Computed values

We ran r²SCAN+rVV10 on TlSmS₂ (R3̄m) and found that its formation energy is -1.71 eV per atom.
We ran DFT (r2SCAN) on LaInS2 (R-3m) and found that its electronic permittivity by r2SCAN is 7.18.
We ran r²SCAN+U on Ti2O3 (C2/m) and found that its largest atomic moment is 0.65 μB and its magnetisation is 0.00 T.
We ran DFT (PBE) on Li4BeO3 (C2221) and found that its formation energy is -1.93 eV per atom.
When Li₂CdCl₄ (P2₁/m) is calculated with r²SCAN+rVV10, the density is 2.94 g/cm³, the energy above competing phases is 43 meV/atom and the cohesive energy is 3.19 eV/atom.
When AgBiCdSe₃ (Cmcm) is calculated with DFT (r2SCAN), the magnetic moment is 0.00 μB per atom.
When NaAgPO₄ (Pccm) is calculated with DFT (r2SCAN), the formation energy is -1.73 eV per atom.
We ran DFT (PBE) on HfSi (hafnium monosilicide) (Fm3̄m) and found that its volume is 19.2 Å³ per atom. Experiment gives HfSi (Pnma) a volume of 16.97 Å³/atom (diffraction).